Simulation summary

Experimentally, bulk Al2O3 (hR10, R-3c) has a band gap of 8.7 eV (ceramic, >99% purity). We ran PBE on the (100) surface of theta-Al2O3 [C2/m] (11.5 Å film) and found that its calculated smallest direct gap is 4.650 eV. We ran LDA on a (100)-oriented orthorhombic Ag₃Al surface [Pmmn] (6.9 Å thin film) (remark: doubtful: it includes the strain energy of another functional's geometry) and found that its surface energy is 1.32 J/m2. When a neutral Mg-on-Na antisite in NaMgBO3 [C2/c] (36-atom cell, from the pure elements) is calculated with PBEsol, the formation energy is 2.12 eV. When undoped ThO2 (fluorite (cubic), Fm-3m) is measured, the band gap is 5.4 eV (single crystal, spectroscopic ellipsometry). When O-site N (N_O) in cubic ThO₂ [Fm-3m] (1-in-16 replacement) is calculated with HSE06, the calculated widest gap near the Fermi level is 4.934 eV, the calculated gap between filled and empty levels is 0.000 eV, the net spin moment of the cell is 1 μB and the largest spin moment on one atom is 0.644 μB. We ran PBE on the (100) surface of MgCd2Zn3O6 [C2] (15.2 Å film) and found that its ionization potential is 5.72 eV. When the (0001) surface of Pt2Bi3Sb [R-3] (11.9 Å film) is calculated with PBEsol, the work function is 4.14 eV. When S-site As (As_S) in rhombohedral MoSSe [R3m] (at a (0001) biaxial strain of -3% (ordered structure's axes), site fraction 1/12) is calculated with PET-MAD-S 1.6+D3(BJ) (machine-learned potential), the substitution energy is 1.44 eV. When Sn-site Ga (Ga_Sn) in a sheet of ZrSnS₄ (x_Ga = 16.7%) is calculated with PBE, the height between the outermost atoms is 3.360 Å, the mean distance from the doped site to its 6 nearest neighbours is 2.610 Å and the change in area per atom is -0.862 %. We ran LDA on a film, in (110) orientation, of CdO (about 14 Å thick, with magnesium in place of the outermost cadmium) and found that its electron affinity is 5.05 eV. When ZrBr4 (Pa-3) is measured, the formation enthalpy is -803 kJ/mol, or -1.66 eV/atom (298 K). We ran PBE+D3(BJ) on monoclinic ZrBr₄ [P2/c] and found that its formation energy is -1.65 eV/atom. We ran SevenNet-0+D3(BJ) (machine-learned potential) on a (110)-oriented zircon-type HfSiO₄ surface (9.4 Å thin film) and found that its surface energy is 1.57 J/m2. We ran PBEsol on the (010) surface of InAlN2 [Pna21] (6.6 Å film) and found that its mean distance to the nearest neighbour is 1.898 Å, its distance between the film's outermost nuclei is 5.291 Å and its shortest distance between two atoms is 1.791 Å. When the (010) surface of CaLa5 [C2/m] (3.8 Å film) is calculated with PBEsol, the work function is 1.95 eV. We ran LDA on a (001)-oriented surface of karrooite (MgTi₂O₅) [Cmcm] (9.9 Å thin film) and found that its surface energy is 1.55 J/m2. When Li-site Mg (Mg_Li) (site 1 of 2) in β-Li₃PO₄ [Pmn2₁] (1-in-12 replacement) is calculated with PET-OMat-S (machine-learned potential), the substitution energy is 1.26 eV. We ran PW91 on W substituting for V in C15 HfV2 [Fd-3m] (1 in 16) (remark: doubtful) and found that its density of states within about 0.4 eV of the Fermi level is 1.740 states/eV per atom. When a (11-20)-oriented rhombohedral In₂NAs surface [R3m] (7.7 Å thin film) is calculated with LDA, the electron affinity is 4.63 eV. We ran PET-OMAD-S (machine-learned potential) on a neutral Nb-on-Ta antisite in TaNbP2 [Imm2] (32-atom cell, from the pure elements) and found that its formation energy is -0.16 eV. We ran WC on a (001)-oriented orthorhombic FeS surface [Pnma] (8.4 Å thin film) (remark: doubtful) and found that its density of states within about 0.2 eV of the Fermi level is 1.013 states/eV per atom. When a (001)-oriented monoclinic NaSbO₂ surface [C2/c] (4.4 Å thin film) is calculated with TPSS, the calculated smallest direct gap is 2.763 eV. We ran RPBE on a (100)-oriented orthorhombic MnP surface [Pnma] (7.7 Å thin film) (remark: doubtful: it includes the strain energy of another functional's geometry) and found that its surface energy is 2.18 J/m2. When a film, in (0001) orientation, of Pt₂Ga₃ (about 10 Å thick, with aluminum in place of the outermost gallium) is calculated with RPBE, the work function is 4.03 eV. We ran PBEsol on Zr2Rh [I4/mcm] and found that its density of states within about 0.2 eV of the Fermi level is 1.363 states/eV per atom. When Ti-site Mn (Mn_Ti) in tetragonal TiTaO₄ [I4₁md] (1-in-6 replacement) is calculated with PBE, the lattice constant a is 6.731 Å, the lattice constant c is 6.107 Å, the mean distance from the doped site to its 6 nearest neighbours is 2.134 Å and the change in volume per atom is 0.436 %.